DFT results

[DFT-HSE06] Al4 Bi1 Br1 P4 S20 Sn3 (P1): calculated band gap = 1.95 eV
[DFT-HSE06] LuAgMgTe3 (P3m1): calculated band gap = 1.76 eV
[r2SCAN, from the optical spectrum] Mg-In compound MgIn (I41/a): intraband plasma frequency = 4.94 eV
[the RPA on formation and cohesion (on r2SCAN's orbitals)] Sn3SbTe2 (Immm): RPA cohesive energy = 3.02 eV/atom
[r2SCAN+rVV10] Be5 S1 Te4 (P21): compression modulus = 67 GPa
[DFT-r2SCAN] Dy-Re compound DyRe2 (P63/mmc): calculated density = 16.04 g/cm³, decomposition energy (negative if stable) = -197 meV atom⁻¹, DOS(EF) = 0.72 per eV per atom
[DFT-HSE06] cadmium beryllium telluride CdBe4Te5 (P-4m2): calculated minimum direct band gap = 2.38 eV
[DFT-r2SCAN] IrGaSi6 (R-3m): E_f = -0.14 eV/atom
[r2SCAN+U] gadolinium scandium molybdenum oxide Gd7ScMo6O30 (R-3): calculated minimum direct band gap = 2.68 eV
[the Bethe-Salpeter equation (on r2SCAN's bands)] thortveitite (Sc2Si2O7), gap: G0W0: BSE-calculated electron–hole binding energy of the lowest-lying spin-singlet exciton = 1.361 eV, energy of the first non-dark singlet exciton relative to the lowest singlet = 0.000 meV, exciton singlet–triplet splitting = 50.0 meV
[DFT-r2SCAN] MgScZr2N4 (P4/mmm): shear modulus of elasticity = 175 GPa, elastic modulus (E) = 419 GPa
[DFT-r2SCAN] niobium beryllium carbide Nb4Be2C5 (P-3m1): E_f = -0.52 eV/atom
[AMSET without the carriers' screening of phonons (r2SCAN's bands fitted to HSE06's, with spin-orbit coupling)] NaSr2Zr2TaN6 (C2/m), temperature: 300, bands: hse06, carriers: electrons, doping: 19: AMSET electron drift mobility at room temperature = 145 cm²/(V s), electron mobility μe at room temperature along the second-highest-mobility axis (AMSET) = 190 cm²/(V s), polar optical phonon (POP) fraction of intrinsic electron scattering at room temperature = 98 %, electron POP scattering rate at room temperature (undoped crystal) = 32.5 per ps, electron drift mobility μ computed using AMSET at a carrier density of 10¹⁹ cm⁻³ and 300 K = 90 cm²/(V s), electrical conductivity at an electron concentration of 10¹⁹ cm⁻³ and 300 K (AMSET) = 144 S/cm
[DFT-r2SCAN] Ti-Ta-Re compound TiTaRe2 (Fm-3m), (2 2 1)-oriented surface: vacuum work function = 4.21 eV
[r2SCAN+rVV10] K-Ca-Bi compound KCaBi (Pnma): calculated minimum direct band gap = 1.48 eV
[DFT-r2SCAN] Sb4 Se1 Y5 (I4/m): compression modulus = 67 GPa
[DFT-r2SCAN] Sc2Cu2In (P4/mbm), (111) surface: specific surface energy = 1.44 J m⁻²
[Boltzmann equation in r2SCAN+rVV10] wurtzite InAs (P63mc): wave-like tunneling fraction of the lattice thermal conductivity at room temperature from the Boltzmann transport equation with r2SCAN = 0.21 %, κL,max/κL,min at room temperature (r2SCAN, BTE) = 1.04, worst-direction phonon thermal conductivity kph at room temperature (Boltzmann transport, r2SCAN) = 24.11 W/m·K, ⟨Γ/ω⟩ (phonon BTE, r2SCAN, 300 K) = 1.04 %, mean phonon thermal conductivity κph at room temperature calculated using r2SCAN with van der Waals corrections = 24.4 W/m·K; vs experiment: InAs (P63mc): thermal conductivity = 14 W/(m K) (nanostructure, 70 nm, along c, 295 K, 3-omega on suspended single nanowires)
[DFT-r2SCAN] tantalum tungsten boride Ta3W4B2 (Cmmm), (0 1 0)-oriented surface: specific surface energy = 3.51 J m⁻²
[DFT-HSE06] CuAu-ordered GaAlN2, temperature: 300, grain: 20: lattice thermal conductivity (LTC) along the highest-LTC direction, HSE06-BTE, 300 K = 161.80 W/m·K, directionally averaged lattice thermal conductivity κL of the isotopically pure crystal at room temperature from the HSE06 phonon BTE = 158.63 W/m·K, τ_4ph⁻¹/τ_tot⁻¹ for heat-carrying phonons at room temperature (HSE06, Boltzmann equation) = 2.1 %, thermal-conductivity-weighted median phonon mean free path at room temperature from HSE06 BTE calculations = 341.1 nm, phonon thermal conductivity along a at room temperature from the BTE with HSE06 force constants = 161.80 W/m·K, lattice thermal conductivity along the b axis at room temperature from the Boltzmann transport equation with HSE06 = 161.80 W/m·K
[r2SCAN+U] orthorhombic WO2: κph,a (300 K, r2SCAN+U BTE) = 31.79 W/m·K, lattice thermal conductivity along the b axis at room temperature (BTE, r2SCAN+U) = 29.62 W/m·K, κL along c at room temperature (r2SCAN+U, phonon BTE) = 20.40 W/m·K, largest eigenvalue of κ_lat (r2SCAN+U, phonon BTE, T = 300 K) = 31.79 W/m·K, Λ50 (r2SCAN+U phonon BTE, 300 K) = 156.6 nm, orientation-averaged κph at room temperature with all elements monoisotopic (Boltzmann transport, r2SCAN with a Hubbard U correction) = 27.87 W/m·K
[DFT-HSE06] orthorhombic MgGeN2 (Pna21): calculated minimum direct band gap = 4.18 eV, calculated band gap with SOC = 4.18 eV; vs experiment: MgGeN2 (Pna21): band gap = 4.28 eV (film, optical transmittance)
[DFT-r2SCAN] Na-Au-Tl compound NaAu2Tl (Cmcm): average volume per atom = 22.5 Å³/atom
[r2SCAN+rVV10] thallium niobium oxide TlNbO3 (R3m): calculated density = 8.40 g/cm³, decomposition energy (negative if stable) = 48 meV atom⁻¹, cohesive energy per atom = 5.82 eV/atom
[DFT-r2SCAN] O16 Sr2 Te7(0001) (P3) (remark: perhaps lowered by a distortion): specific surface energy = 0.65 J m⁻²
[DFT-r2SCAN] hafnium molybdenum carbide Hf2MoC3 (P-3m1): calculated band gap = 0.00 eV
[DFT-r2SCAN] epsilon-Cu3Sn(0 2 1) (Pmmn): specific surface energy = 0.94 J m⁻²
[Ziman's formula (on r2SCAN's electron-phonon coupling, with PBEsol's spin-orbit correction)] Sc4 Se1 Te4 (C2/m): temperature coefficient of the phonon-limited resistivity at room temperature (r2SCAN, with any spin-orbit correction) = 0.356 % per K
[DFT-r2SCAN] vanadium oxide V3O4 (I4132): calculated band gap = 0.11 eV
[DFT-r2SCAN] As2 Br1 K2 Zn2 (I4/mmm): calculated density = 4.09 g/cm³, decomposition energy (negative if stable) = 42 meV atom⁻¹, cohesive energy per atom = 2.53 eV/atom, DOS(EF) = 0.16 per eV per atom
[r2SCAN+rVV10] scandium aluminum bromide ScAlBr6 (R3), temperature: 300: lattice contribution to the thermal conductivity at room temperature, maximized over direction (Boltzmann equation, r2SCAN functional) = 2.64 W/m·K, isotropic average of the lattice thermal conductivity tensor at room temperature without isotopic disorder (phonon Boltzmann equation, r2SCAN meta-GGA) = 1.99 W/m·K, fractional four-phonon contribution to the inverse lifetime of heat-carrying phonons at room temperature from Boltzmann transport theory at the r2SCAN level = 10.4 %, thermal-conductivity-weighted median phonon mean free path at room temperature from r2SCAN BTE calculations = 23.9 nm, a-axis lattice thermal conductivity at room temperature (r2SCAN, phonon BTE) = 2.64 W/m·K, BTE-calculated b-direction phonon thermal conductivity κph at room temperature in r2SCAN = 2.64 W/m·K
[DFT-r2SCAN] V-Mn-Fe compound VMnFe6 (P4/mmm): average volume per atom = 12.1 Å³/atom